Simulation summary

Formula	Space group	System	Method	Calculated band gap [eV]	observed
CuTaS3	Amm2, No. 38	same cell size and shape as NaTaS3	LAK	0.00	unstrained CuTaS3 (Pnma): band gap = 1.24 eV (photoluminescence)
SnPtSSe3	Pm	-	HSE06@PBE	0.59	-
YZrTaV	Pmm2, No. 25	same cell size and shape as ScZrTaV	PBEsol	0.00	-
BaSrZr2O6	Amm2	-	HSE06@PBE	5.14	-
CdHgSSe	Pmm2, No. 25	+3.6% (001) biaxial strain, out-of-plane dimension fixed	r2SCAN	0.19	-
kieserite-type MgH2SeO5	-	under uniaxial strain of -1.5% in the [010] direction	HSE06@PBE	5.44	-
Fe3Pt2Co3	P-4m2, No. 115	biaxial ε∥ = +1%, (001) plane	LAK	0.00	-
tin dioxide (SnO2)	P6222, No. 180	P = 6 GPa	PBE	1.74	SnO2 (rutile, P42/mnm) at ambient pressure: band gap = 3.5 eV
ScPb2SbO6	P4/mmm, No. 123	ordered, space group P4/mmm, 33% unlike pairs	r2SCANh	2.60	-
Li4CoCuIn2	R3m, No. 160	+1.5% (11-20) biaxial strain, out-of-plane dimension fixed	PBEsol	0.00	-
Cs2O	R-3m	+1.5% uniaxial strain along [1-100]	HSE06@PBE	1.80	Cs2O (R-3m): band gap = 2.0 eV (n-type)
MgGdIr4	F-43m, No. 216	same cell size and shape as MgGdNi4	WC	0.00	-
lutetium sesquicarbide (Lu2C3)	I-43d, No. 220	same cell size and shape as La2C3	PBEsol	0.00	unstrained Lu2C3 (Pu2C3 type, I-43d): band gap = 0 eV (a metal, no gap)
MgZnO2	R3m, No. 160	-	GW (G0W0 from PBE)	3.37	Mg0.5Zn0.5O (alloy): band gap = 4.5 eV (film, metastable solid solution)
vanadium ditelluride (VTe2)	-	atomically thin sheet, biaxial in-plane strain ε = +3%	LDA	0.00	-
LaScO3	R-3c	-	HSE06	5.81	LaScO3 (Pnma): band gap = 6.0 eV (onset of optical conductivity)